1. 3C-CSi (space group F$\bar{4}$3m), external pressure of 15 GPa: GGA-PBEsol a 4.270 Å, density 3.421 g/cm3, average nearest-neighbor distance 1.849 Å, shortest Si–X distance (X in the first shell) 1.849 Å, longest Si–neighbour distance in the first coordination sphere 1.849 Å, relative volume change -5.864 %; vs measured: CSi (3C, F-43m) at ambient pressure: a = 4.36 Å (300 K); CSi (cubic, F-43m) at ambient pressure: density = 3.2 g/cm³ (298 K)
2. chalcopyrite GaLiTe$_2$, external pressure of 1 GPa: GGA-PBEsol a 6.242 Å, lattice parameter c 11.68 Å, density 4.844 g/cm3, average nearest-neighbor distance 2.628 Å, shortest Te–X distance (X in the first shell) 2.608 Å, longest Te–neighbour distance in the first coordination sphere 2.685 Å; vs measured: GaLiTe2 (chalcopyrite, I-42d) at ambient pressure: a = 6.338, c = 11.701 Å (300 K, powder XRD)
3. fluorite-type H$_2$Lu: GGA-PBEsol a 4.958 Å, density 9.647 g/cm3, average nearest-neighbor distance 2.147 Å; vs measured: a = 5.033 Å (fluorite type), density = 9.22 g/cm³ (fluorite)
4. ordered Hg$_{0.5}$Zn$_{0.5}$Te (space group P$\bar{4}$m2): GGA-PBEsol a 4.443 Å, lattice parameter c 6.319 Å, density 6.938 g/cm3, average nearest-neighbor distance 2.688 Å
5. tetragonal PbTiO3 (space group P4mm), at 4 GPa: GGA-PBEsol a 3.876 Å, average nearest-neighbor distance 2.013 Å, shortest Pb–X distance (X in the first shell) 2.544 Å, longest Pb–neighbour distance in the first coordination sphere 2.757 Å; vs measured: PbTiO3 (tetragonal perovskite, P4mm) at ambient pressure: a = 3.902, c = 4.143 Å
6. rock-salt BrCs (space group Fm$\bar{3}$m): GGA-PBEsol a 7.200 Å, density 3.787 g/cm3, average nearest-neighbor distance 3.600 Å, mean bond length at the Cs site for 6-fold coordination 3.600 Å; vs measured: a = 7.23 Å (β, rock-salt); BrCs (CsCl type, Pm-3m): density = 4.4 g/cm³
7. alpha-Mg$_3$Sb$_2$, biaxially strained by +3% in the (0001) plane: r²SCAN a 4.705 Å, lattice parameter c 7.130 Å, density 3.844 g/cm3, average nearest-neighbor distance 2.934 Å, shortest Sb–X distance (X in the first shell) 2.875 Å, longest Sb–neighbour distance in the first coordination sphere 3.172 Å; vs measured: unstrained Mg3Sb2 (La2O3 type, P-3m1): a = 4.582, c = 7.243 Å (alpha form); unstrained Mg3Sb2 (α, P-3m1): density = 4.01 g/cm³ (calculated from X-ray cell)
8. AuCu3-type Pd$_3$Y: GGA-PBEsol a 4.058 Å, density 10.15 g/cm3, average nearest-neighbor distance 2.869 Å; vs measured: a = 4.076 Å (ordered Cu3Au type)
9. rock-salt BaSe (space group Fm$\bar{3}$m): GGA-PBEsol a 6.558 Å, density 5.093 g/cm3, average nearest-neighbor distance 3.279 Å, mean bond length at the Ba site for 6-fold coordination 3.279 Å; vs measured: a = 6.6 Å (cubic, 298 K), density = 5.02 g/cm³ (cubic, 298 K)
10. Mg2ZnO3 (space group I4/mmm), +2.25% biaxial strain in the (001) plane: GGA-PBEsol a 3.064 Å, lattice parameter c 12.47 Å, density 4.596 g/cm3, average nearest-neighbor distance 2.073 Å, shortest O–X distance (X in the first shell) 2.059 Å, longest O–neighbour distance in the first coordination sphere 2.167 Å
11. C (space group R$\bar{3}$m), external pressure of 2 GPa: rev-vdW-DF2 a 2.461 Å, lattice parameter c 19.64 Å, density 2.324 g/cm3, average nearest-neighbor distance 1.421 Å, shortest C–X distance (X in the first shell) 1.421 Å, longest C–neighbour distance in the first coordination sphere 1.421 Å; vs measured: C (phase not stated) at ambient pressure: density = 3.52 g/cm³ (denser of two forms listed)
12. ordered Mg$_{0.5}$Cd$_{0.5}$S (space group P3m1), uniaxial [0001] strain of -1.5%: GGA-PBEsol a 4.096 Å, lattice parameter c 6.479 Å, density 3.542 g/cm3, average nearest-neighbor distance 2.464 Å, shortest Mg–X distance (X in the first shell) 2.443 Å, longest Mg–neighbour distance in the first coordination sphere 2.459 Å
13. ZrO2 (space group P42/nmc): GGA-PBEsol a 3.587 Å, lattice parameter c 5.176 Å, density 6.145 g/cm3, average nearest-neighbor distance 2.077 Å, shortest O–X distance (X in the first shell) 2.077 Å, longest O–neighbour distance in the first coordination sphere 2.077 Å; vs measured: a = 5.11 Å (tetragonal, face-centred fluorite-type cell), density = 5.86 g/cm³ (tetragonal)
14. ordered GeS$_{0.5}$Te$_{0.5}$ (space group R3m): rev-vdW-DF2 a 4.012 Å, lattice parameter c 20.52 Å, density 5.313 g/cm3, average nearest-neighbor distance 2.707 Å, shortest S–X distance (X in the first shell) 2.603 Å, longest S–neighbour distance in the first coordination sphere 2.603 Å
15. MoTaW$_2$ (space group Pmmm): GGA-PBEsol a 3.174 Å, b lattice parameter 4.474 Å, lattice parameter c 4.509 Å, density 16.71 g/cm3, average nearest-neighbor distance 2.743 Å
16. GaAlNP (space group Pmm2): r²SCAN a 3.487 Å, b lattice parameter 3.536 Å, lattice parameter c 4.906 Å, density 3.889 g/cm3, average nearest-neighbor distance 2.066 Å